Calculated properties

1. β-AlK3F6: r2SCAN+D3 volume 14.8 Å^3/atom
2. PbCl2-type BaI2: PBE volume 44.0 Å^3/atom; vs experiment: volume 42.18 Å³/atom (diffraction)
3. SiI4 (Pa-3): HSE06 volume 54.5 Å^3/atom; vs experiment: volume 42.98 Å³/atom (diffraction)
4. α-Sn2Hg3K2S8: r2SCAN volume 28.3 Å^3/atom; vs experiment: volume 27.20 Å³/atom (293 K, diffraction)
5. B2 RhSc: revTPSS volume 16.3 Å^3/atom; vs experiment: volume 16.45 Å³/atom (diffraction)
6. CsBiGeS4 (P21/c): PBE+D3 volume 28.1 Å^3/atom; vs experiment: volume 28.72 Å³/atom (153 K, diffraction)
7. Cd4As2I3 (Pa-3): r2SCAN+rVV10 volume 30.6 Å^3/atom; vs experiment: volume 30.46 Å³/atom (diffraction)
8. alpha-MnAs (P63/mmc): PET-OMATPES (a learned potential that was trained on r2SCAN), at its own relaxed structure and not DFT's volume 17.4 Å^3/atom; vs experiment: MnAs (Pnma): volume 16.73 Å³/atom (diffraction)
9. B2 ZrRu (Pm-3m): SCAN volume 17.2 Å^3/atom; vs experiment: volume 17.21 Å³/atom (diffraction)
10. ottemannite Sn2S3 (Pnma): r2SCAN+rVV10 volume 23.8 Å^3/atom; vs experiment: volume 23.34 Å³/atom (diffraction)
11. La3Ni (Pnma): LDA volume 27.0 Å^3/atom
12. Mn2Sc Laves phase: rev-vdW-DF2 volume 13.6 Å^3/atom
13. NbS2Cl2 (C2/m): LDA volume 20.3 Å^3/atom; vs experiment: volume 21.75 Å³/atom (diffraction)
14. orthorhombic perovskite AlScO3: rVV10 volume 9.6 Å^3/atom; vs experiment: volume 9.30 Å³/atom (293 K, diffraction)
15. Ru4PrP12 (Im-3): r2SCAN+rVV10 volume 15.4 Å^3/atom
16. Zn2GeO4 (R-3): PBE volume 13.9 Å^3/atom; vs experiment: volume 13.41 Å³/atom (diffraction)